formula & method & volume [Å³ per atom] & experimental value \\
\hline
alpha-magnesium sulfate & r2SCAN meta-GGA & 12 & volume = 10.96 Å³/atom (4 K, diffraction) \\